Formula & Space group & System & Functional & Remark & Result & expt. \\
\hline
Mg$_{2}$SiTeSe$_{3}$ & Cm & - & hybrid DFT (HSE06) & doubtful: it includes the strain energy of another functional's geometry & energy of mixing from Mg2SiSe4 and Mg2SiTe4 in the I-42m structure 8.105 meV/atom & - \\
BaSc2Zn2 & Cmmm & - & PET-OMat-S (machine-learned potential) & - & formation energy -0.08 eV per atom & - \\
beta-SeO$_{2}$ & Pmc2$_{1}$ & (001) in-plane biaxial strain of +0.8% & r²SCAN+D3(BJ) & - & volume 14.3 Å³ per atom & unstrained SeO2 (P42/mbc): volume = 14.58 Å³/atom (139 K, diffraction) \\
Zr$_{2}$Al$_{3}$ & P4/m & - & DFT (r2SCAN) & - & resistivity from phonons at 300 K (in the basal plane) 29.46 μΩ cm; resistivity from phonons at 300 K (along c) 42.85 μΩ cm; electron-phonon coupling constant λ 0.336; electrons' mean free path at 300 K 6.019 nm & - \\
Ag$_{2}$SnS$_{2}$Se & Cmc2$_{1}$ & - & hybrid DFT (HSE06) & - & calculated band gap 1.07 eV & - \\
wurtzite Si$_{0.5}$Ge$_{0.5}$ & - & pressurized to 1.5 GPa & GFN1-xTB (tight binding) & - & volume 22.7 Å³ per atom & - \\
ordered Cs$_{0.5}$Rb$_{0.5}$NaTiO$_{3}$ & Amm2 & +2.4% axial strain in the [100] direction & DFT (r2SCAN) & - & lowest optical phonon at the zone centre (negative if imaginary) 43.59 cm⁻¹; mean electronic relative permittivity 3.314; long-wavelength refractive index (mean over directions) 1.820 & - \\
Ca$_{2}$NF & R$\bar{3}$m & - & hybrid DFT (HSE06) & - & calculated smallest direct gap 3.049 eV & - \\
ordered AgIn$_{0.5}$Al$_{0.5}$Se$_{2}$ & I$\bar{4}$ & - & r²SCAN+D4 & - & formation energy -0.62 eV per atom & - \\
LaGaSe$_{2}$ & P2$_{1}$ & (001) in-plane biaxial strain of +2% & MACE-MPA-0 (machine-learned potential) & - & energy relative to the unstrained cell 6.797 meV/atom; mean in-plane stress, positive in tension 2.069 GPa & - \\
NaHS & P2$_{1}$/m & - & MN15-L & - & calculated smallest direct gap 4.107 eV & - \\
Hf3CO2 & Immm & +2% biaxial strain in the (001) plane & SCAN & - & density of states within about 0.2 eV of the Fermi level 0.318 states/eV per atom & - \\
ordered Ga$_{0.2}$Al$_{0.8}$As$_{0.2}$Sb$_{0.8}$ & R3m & (0001) in-plane biaxial strain of +3% & DFT-PBEsol & - & lowest optical phonon at the zone centre (negative if imaginary) 36.69 cm⁻¹ & - \\
Ga5N2As3 & R3m & - & BEEF-vdW & - & formation energy -0.07 eV per atom & - \\
NbMo$_{2}$ & Cmcm & pressurized to 4 GPa & DFT (r2SCAN) & - & volume 16.1 Å³ per atom & - \\
K$_{2}$OsO$_{2}$Br$_{3}$Cl & Fmm2 & - & hybrid DFT (HSE06) & - & density 3.811 g/cm³; mean distance to the nearest neighbour 2.455 Å; lattice constant a 9.057 Å; lattice constant b 10.41 Å; lattice constant c 10.64 Å; mean distance from Cl to its nearest neighbour 2.393 Å & - \\
LaNbO4 & P2/c & on the lattice of LuNbO4 & DFT-PBEsol & without LO-TO splitting & highest zone-center phonon 841 cm⁻¹ & LaNbO4 (C2/c): highest zone-centre phonon = 803 cm⁻¹ (at room temperature, by Raman spectroscopy, on a polycrystal) \\
DyIrSi$_{3}$ & I4mm & - & MVS & doubtful: the cells may be in different spin or electronic states, so their differences needn't come from the stated change & density of states within about 0.2 eV of the Fermi level 1.160 states/eV per atom; spin polarisation near the Fermi level -81.21 %; largest spin moment on one atom 4.836 μB & ordered moment = 8.7 μB (for Dy, average moment, incommensurate modulated structure, 161Dy Mossbauer) \\
η-AuSn$_{4}$ & Ccce & (010) in-plane biaxial strain of -1.6% & SevenNet-l3i5 (machine-learned potential) & - & volume 26.1 Å³ per atom & unstrained AuSn4 (Aea2): volume = 24.84 Å³/atom (diffraction) \\
Ba$_{2}$Au$_{2}$CoO$_{2}$Se$_{2}$ & I4/mmm & fixed Ba$_{2}$Ag$_{2}$CoO$_{2}$Se$_{2}$ cell & mBEEF & - & density of states within about 0.2 eV of the Fermi level 0.248 states/eV per atom; spin polarisation near the Fermi level -78.94 %; largest spin moment on one atom 2.375 μB & - \\
In3Al4As7 & R3m & - & PET-OMat-S (machine-learned potential) & - & lowest optical phonon at the zone centre (negative if imaginary) 29.52 cm⁻¹ & - \\
ordered Hg$_{0.25}$Zn$_{0.75}$Te$_{0.5}$S$_{0.5}$ & Cm & - & DFT (r2SCAN) & - & volume 25.4 Å³ per atom & - \\
Ge$_{3}$Si$_{2}$C & I$\bar{4}$m2 & (001) in-plane biaxial strain of -1% & MVS & - & calculated band gap 0.00 eV & - \\
CuAl2-type FeGe$_{2}$ & - & - & hybrid DFT (HSE06) & doubtful & volume 15.0 Å³ per atom & - \\
YZrF$_{6}$ & Fm$\bar{3}$m & fixed ScZrF$_{6}$ cell & DFT-PBEsol & - & lowest optical phonon at the zone centre (negative if imaginary) -110.9 cm⁻¹ & - \\
Fe$_{3}$AlGe$_{2}$ & Cmmm & - & hybrid DFT (HSE06) & - & calculated band gap 0.00 eV & - \\
ordered Mg$_{0.5}$Cd$_{0.5}$Se$_{0.25}$S$_{0.75}$ & Imm2 & - & DFT-PBEsol & doubtful & electron effective mass 0.30 electron masses & - \\
CaV$_{2}$O$_{6}$ & C2/m & (001) in-plane biaxial strain of -4.5% & hybrid DFT (HSE06) & - & calculated band gap 4.61 eV & - \\
KNa$_{2}$TlBrCl$_{3}$ & Pm & (001) in-plane biaxial strain of -3% & DFT-PBEsol & - & calculated band gap 3.30 eV & - \\
ScSbF6 & C2/m & - & DFT-PBEsol & doubtful & electron effective mass 1.10 electron masses & - \\
Y2GaAl & Fm-3m & - & hybrid DFT (HSE06) & - & lowest optical phonon at the zone centre (negative if imaginary) 150.7 cm⁻¹ & - \\
Ga2Al2P3N & R3m & - & DFT (r2SCAN) & without LO-TO splitting & highest zone-center phonon 602 cm⁻¹ & - \\